{"formula": "chalcopyrite AgFeSe2", "case": "r2SCAN-optimized structure", "xc": "B3LYP", "calculated least direct gap [eV]": 2.03}
{"formula": "geikielite (MgTiO3)", "sg": "R-3, no. 148", "case": "r2SCAN-D4 optimized structure", "xc": "r²SCAN", "electronic permittivity": 4.38}
{"formula": "FeAl2O4 spinel", "xc": "r2SCAN+rVV10", "remark": "in its own antiferromagnetic order", "net magnetic moment [μB per atom]": 0.00}
{"formula": "Tm2CdS4 thiospinel", "xc": "HSE06+D3", "lattice constant a [Å]": 10.983, "experimental value": "a = 11.085 Å (experimental value from ICSD)"}
{"formula": "orthorhombic Ag2SO4", "xc": "vdW-DF2", "calculated least direct gap [eV]": 1.26}
{"formula": "double perovskite Ca2AlNbO6", "xc": "HSE06+D3", "calculated least direct gap [eV]": 5.33}
{"formula": "Pb7O4(BO3)Br3", "sg": "C2/c, no. 15", "xc": "rVV10", "volume [Å³ per atom]": 22.1, "experimental value": "volume 21.17 Å³/atom (293 K, diffraction)"}
{"formula": "cubic KTaO3", "case": "r2SCAN-optimized structure", "xc": "G0W0@r2SCAN, plus r2SCAN's shift by spin-orbit coupling", "calculated least direct gap [eV]": 4.40, "experimental value": "smallest direct gap 4.15 eV (295 K, spectroscopic ellipsometry)"}
{"formula": "hexagonal PtPb", "xc": "r²SCAN", "formation energy [eV per atom]": -0.31, "experimental value": "formation enthalpy -69 kJ/mol (give or take 0.034, by direct synthesis calorimetry)"}
{"formula": "Hg3AsS4Br", "sg": "P63mc", "xc": "vdW-DF2", "volume [Å³ per atom]": 29.0}
{"formula": "Ag3PO4", "sg": "P-43n, no. 218", "xc": "HSE", "volume [Å³ per atom]": 14.0, "experimental value": "volume 13.68 Å³/atom (diffraction)"}
{"formula": "TbPO4", "sg": "I4_1/amd, no. 141", "xc": "PBE+D3", "static dielectric constant": 9.0, "experimental value": "static permittivity 8.5 (ceramic, microwave frequency)"}
{"formula": "B1 LiCl", "xc": "r2SCAN+rVV10", "isotropic shear modulus [GPa]": 25.7, "isotropic Young's modulus [GPa]": 62.6, "isotropic Poisson's ratio": 0.217, "elastic constant C11 [GPa]": 66.8, "elastic constant C12 [GPa]": 22.0, "elastic constant C13 [GPa]": 22.0, "experimental value": "shear modulus 19.26 GPa (rock salt, 295 K, Hill average of single-crystal constants, ultrasonic pulse), Young's modulus 47.97 GPa (NaCl structure, polycrystal, 298 K, Voigt-Reuss-Hill average of single-crystal constants, from single-crystal elastic constants), Poisson's ratio 0.245 (298 K), C11 49.4 GPa (single crystal, 300 K), C12 23.8 GPa"}
{"formula": "Be3Al2Si6O18 beryl", "xc": "revPBE", "formation energy [eV per atom]": -2.67, "experimental value": "formation enthalpy -9007 kJ/mol, or -3.2188 eV/atom (beryl, 298 K)"}
{"formula": "orthorhombic SrZrO3", "sg": "Pnma, no. 62", "xc": "LAK", "lattice constant a [Å]": 5.887, "lattice constant b [Å]": 8.271, "lattice constant c [Å]": 5.839, "experimental value": "a = 4.1 Å (perovskite, on the paper's own axes)"}
{"formula": "monoclinic double perovskite Sr2InNbO6", "xc": "HSEsol", "volume [Å³ per atom]": 13.0, "experimental value": "volume 13.35 Å³/atom (diffraction)"}
{"formula": "LuCo3", "sg": "R-3m, no. 166", "xc": "PBE0", "spin moment of Lu [μB]": 0.32, "spin moment of Co [μB]": 2.08}
{"formula": "half-Heusler LiCdP", "sg": "F-43m", "xc": "AM05", "volume [Å³ per atom]": 18.4}
{"formula": "ZnO", "xc": "revPBE", "remark": "without LO-TO splitting", "highest zone-center phonon frequency [cm⁻¹]": 496, "experimental value": "highest zone-centre phonon 552 cm⁻¹ (the silent B1 mode, at 10 K, by inelastic neutron scattering, on a single crystal)"}
{"formula": "beta-Ag2MoO4", "xc": "GGA-PBE", "remark": "the highest polar mode's", "TO phonon at Γ [cm⁻¹]": 751}
{"formula": "Yb2CdS4", "sg": "Fd-3m, no. 227", "xc": "optB86b-vdW", "spin moment of Yb [μB]": 0.45}
{"formula": "CeS", "sg": "Fm-3m, no. 225", "xc": "B3LYP", "lattice constant a [Å]": 5.881, "experimental value": "a = 5.79 Å (cubic)"}
{"formula": "rock-salt PbSe", "sg": "Fm-3m, no. 225", "xc": "HSEsol", "calculated band gap [eV]": 0.55, "experimental value": "band gap 0.27 eV (halite)"}
{"formula": "hexagonal La2O2S", "sg": "P-3m1", "case": "on the r2SCAN structure", "xc": "r2SCANh", "calculated band gap [eV]": 4.03}
{"formula": "cubic perovskite KZnF3", "xc": "HSE", "isotropic shear modulus [GPa]": 37.4, "isotropic Young's modulus [GPa]": 96.7, "isotropic Poisson's ratio": 0.292, "elastic constant C11 [GPa]": 131, "elastic constant C12 [GPa]": 51.1, "elastic constant C13 [GPa]": 51.1, "experimental value": "shear modulus 39.2 GPa (Voigt average of measured elastic constants), Poisson's ratio 0.289 (perovskite, 295 K, Hill average of measured single-crystal constants, ultrasonic pulse), C11 134.5 GPa, C12 52.7 GPa"}
{"formula": "theta-Fe3C", "xc": "GGA-PBE", "lattice constant a [Å]": 5.023, "lattice constant b [Å]": 6.727, "lattice constant c [Å]": 4.478, "experimental value": "a = 5.085, b = 6.736, c = 4.514 Å (20 K, diffraction, on the paper's own axes)"}
{"formula": "Rb2ZrF6", "sg": "P-3m1, no. 164", "xc": "HSE", "remark": "without LO-TO splitting", "highest zone-center phonon frequency [cm⁻¹]": 579}
{"formula": "LaPdBi", "sg": "F-43m, no. 216", "xc": "GGA-PBE", "volume [Å³ per atom]": 28.1}
{"formula": "γ′-Ni3Al", "sg": "Pm-3m, no. 221", "xc": "rev-vdW-DF2", "lattice constant a [Å]": 3.546, "experimental value": "a = 3.57 Å (L1_2 (γ'), 298 K, stoichiometric)"}
{"formula": "filled skutterudite PrRu4P12", "xc": "PBE0", "remark": "4f moments left out", "net magnetic moment [μB per atom]": 0.03}
{"formula": "tetragonal SrC2", "xc": "HSE06+D3", "calculated least direct gap [eV]": 3.73}
{"formula": "Ga4SnS7", "sg": "Pc, no. 7", "xc": "PBE0", "calculated least direct gap [eV]": 4.09, "experimental value": "band gap 3.1 eV (monoclinic)"}